{"compound": "BN (boron nitride)", "space_group": "No. 42", "system": "freestanding sheet, 2-layer-thick film", "method": "HSE06@PBE", "calculated direct gap Eg,dir [eV]": 5.727, "measured": "BN (hexagonal (layered), P63/mmc): smallest direct gap 6.42 eV (film, 300 K, photocurrent excitation spectroscopy)"}
{"compound": "ClHg2P3", "space_group": "No. 15", "system": "(001) surface, 11.2 Å slab", "method": "DFT-PBEsol", "calculated direct gap Eg,dir [eV]": 0.405}
{"compound": "O6TeW", "space_group": "No. 148", "system": "(10-10) surface, 7.3 Å slab", "method": "DFT-r2SCAN", "calculated direct gap Eg,dir [eV]": 1.396}
{"compound": "Ga2NP", "space_group": "No. 156", "system": "(11-20) surface, 7.0 Å slab", "method": "DFT-r2SCAN", "calculated direct gap Eg,dir [eV]": 1.467}
{"compound": "GeO4Sn", "space_group": "No. 113", "method": "DFT-PBE", "calculated direct gap Eg,dir [eV]": 1.024}
{"compound": "Ruddlesden-Popper Ba2PbO4", "space_group": "I4/mmm", "method": "DFT-PBEsol", "calculated direct gap Eg,dir [eV]": 1.869}
{"compound": "β-plumbous fluoride", "method": "DFT-HSE06", "calculated direct gap Eg,dir [eV]": 5.932, "measured": "band gap 5.0 eV (cubic)"}
{"compound": "AlAs5Ga4", "space_group": "No. 44", "system": "(100) surface, 4.0 Å slab", "method": "DFT-PBE", "calculated direct gap Eg,dir [eV]": 1.624, "measured": "Al0.2Ga0.8As (alloy, F-43m): band gap 1.7 eV (film, host layers of quantum well solar cell)"}
{"compound": "Bi2SbScSe2Te4", "space_group": "No. 6", "system": "freestanding sheet, 1 ML", "method": "MS2", "calculated direct gap Eg,dir [eV]": 1.352}
{"compound": "Al2As3Ga", "space_group": "No. 119", "method": "DFT-HSE06", "calculated direct gap Eg,dir [eV]": 2.090}
{"compound": "rocksalt calcium monotelluride", "system": "(001) surface, 9.4 Å slab", "method": "DFT-HSE06", "calculated direct gap Eg,dir [eV]": 2.606}
{"compound": "LaYO3 (lanthanum yttriate)", "space_group": "No. 156", "method": "DFT-r2SCAN", "calculated direct gap Eg,dir [eV]": 4.893}
{"compound": "KS2Y", "space_group": "No. 166", "system": "(11-20) surface, 4.0 Å slab", "method": "HSE06@PBE", "calculated direct gap Eg,dir [eV]": 4.088}
{"compound": "B2Ba2CaO6", "space_group": "No. 12", "method": "PW91", "calculated direct gap Eg,dir [eV]": 4.225}
{"compound": "Sb2Te3 (diantimony tritelluride)", "space_group": "No. 166", "system": "freestanding sheet, 1 ML", "method": "DFT (LDA)", "calculated direct gap Eg,dir [eV]": 0.988}
{"compound": "Ta2O5 (ditantalum pentoxide)", "space_group": "No. 65", "method": "LAK", "calculated direct gap Eg,dir [eV]": 3.511, "measured": "Ta2O5 (Amm2): band gap 4.0 eV (powder, diffuse reflectance)"}
{"compound": "AgTaS3", "space_group": "Pnma", "system": "(001) surface, 6.1 Å film", "method": "HSE06@PBE", "calculated direct gap Eg,dir [eV]": 1.591}
{"compound": "anatase-type tin(IV) oxide", "space_group": "No. 141", "system": "(001) surface, 5.2 Å slab", "method": "LAK", "remark": "doubtful: the gap is so narrow that the bands may be crossed or inverted", "calculated direct gap Eg,dir [eV]": 0.150, "measured": "bulk SnO2 (rutile, P42/mnm): band gap 3.8 eV (powder, UV-vis-NIR diffuse reflectance)"}
{"compound": "MgAu2TiGe2", "space_group": "R3m", "system": "(11-20) surface, 4.3 Å film", "method": "DFT-PBEsol", "calculated direct gap Eg,dir [eV]": 0.248}
{"compound": "AsIMg2", "space_group": "No. 160", "system": "(11-20) surface, 8.8 Å slab", "method": "HSE06@PBE", "calculated direct gap Eg,dir [eV]": 2.191}
{"compound": "tungstenite (tungsten(IV) sulfide)", "space_group": "No. 194", "system": "freestanding sheet, 1 ML", "method": "DFT-HSE06", "calculated direct gap Eg,dir [eV]": 2.365, "measured": "WS2 (P63/mmc): smallest direct gap 1.97 eV (roughly, as the A exciton's energy, at an unstated temperature, by spectroscopic ellipsometry, on exfoliated multilayer flakes)"}
{"compound": "CsF6KSi", "space_group": "No. 216", "method": "DFT-PBEsol", "calculated direct gap Eg,dir [eV]": 7.159}
{"compound": "chalcopyrite cadmium germanium diphosphide", "system": "(110) surface, 10.1 Å slab", "method": "HSE06@PBE", "calculated direct gap Eg,dir [eV]": 1.773, "measured": "bulk CdGeP2 (I-42d): band gap 1.8 eV (0 K)"}
{"compound": "SrH2", "system": "(111) film, about 10 Å thick, with Cl for the outermost H", "method": "DFT-HSE06", "calculated direct gap Eg,dir [eV]": 4.506}
{"compound": "wurtzite gallium monoarsenide", "space_group": "No. 186", "method": "rSCAN", "calculated direct gap Eg,dir [eV]": 0.822, "measured": "GaAs (F-43m): band gap 1.42 eV (298 K, direct)"}
{"compound": "AlSb (aluminium antimonide)", "system": "(110) surface, 8.7 Å slab", "method": "DFT-PBEsol", "calculated direct gap Eg,dir [eV]": 1.170, "measured": "AlSb (F-43m): smallest direct gap 2.22 eV (single crystal, 300 K, p-type, electroreflectance)"}
{"compound": "AlGaN2", "space_group": "No. 156", "system": "(11-20) surface, 7.9 Å slab", "method": "HSE06@PBE", "calculated direct gap Eg,dir [eV]": 3.420}
{"compound": "In2GaAs3", "space_group": "I-4m2", "method": "HSE03", "calculated direct gap Eg,dir [eV]": 0.456}
{"compound": "clinosafflorite (cobalt diarsenide)", "method": "DFT-PBE", "calculated direct gap Eg,dir [eV]": 0.286, "measured": "band gap 0.35 eV (thermal gap, approximate)"}
{"compound": "4H-stannic sulfide", "system": "freestanding sheet, 2-layer-thick film", "method": "PBE0@PBE", "calculated direct gap Eg,dir [eV]": 3.185, "measured": "bulk SnS2 (CdI2 type (C6), P-3m1): smallest direct gap 2.88 eV (direct transition, optical absorption)"}
{"compound": "SSe2TeZn4", "space_group": "No. 121", "system": "(100) surface, 14.2 Å slab", "method": "DFT-r2SCAN", "calculated direct gap Eg,dir [eV]": 1.167}
{"compound": "BrGeI", "space_group": "No. 156", "system": "freestanding sheet, 2-layer-thick film", "method": "DFT (LDA)", "calculated direct gap Eg,dir [eV]": 2.109}